Calculated properties

1. cubic chromium iron cobalt silicide (CrFeCoSi) (F-43m, #216): r2SCAN density of states within about 0.2 eV of the Fermi level 0.524 states/eV per atom, mean Fermi velocity 1.886 10⁵ m/s, spin polarisation near the Fermi level 99.82 %, largest spin moment on one atom 1.813 μB
2. rhombohedral lithium samarium sulfide (LiSmS$_{2}$) (R-3m, #166): HSE06 largest spin moment on one atom 5.139 μB
3. CrB-type yttrium monosilicide: HSE06 volume 21.5 Å³/atom
4. rhombohedral Cd$_{5}$HgSSe$_{5}$ (R3, #146): Stillinger-Weber (force field) bulk modulus 54 GPa
5. orthorhombic Ti$_{3}$Ir$_{2}$CuGaAl$_{2}$ (Amm2, #38): SevenNet-l3i5 (machine-learned potential) volume 14.9 Å³/atom
6. rhombohedral InSbO$_{3}$ (R3m, #160): PET-OMat-S (machine-learned potential) (remark: without LO-TO splitting) highest zone-center phonon frequency 651 cm-1
7. orthorhombic ordered Ba$_{0.25}$Ca$_{0.75}$O (Cmmm, #65): PBEsol+D3(BJ) (remark: doubtful: it includes the strain energy of another functional's geometry) formation energy -2.99 eV/atom
8. orthorhombic intermetallic PtNi$_{3}$Al$_{4}$ (Cmmm, #65): PBEsol bulk modulus 180 GPa
9. cubic intermetallic MgTiCuZn (F-43m, #216): HSE06 volume 15.3 Å³/atom
10. TaMn2 (I4/mmm): WC volume 13.0 Å³/atom; vs experiment: TaMn2 (P63/mmc): volume = 13.26 Å³/atom (diffraction)
11. orthorhombic ordered Nb$_{3}$Mo$_{0.5}$W$_{1.5}$ (Amm2, #38): r²SCAN+D3(BJ) volume 16.8 Å³/atom
12. orthorhombic Zn$_{2}$InNO$_{2}$ (Cmc2$_{1}$, #36): PBEsol volume 13.0 Å³/atom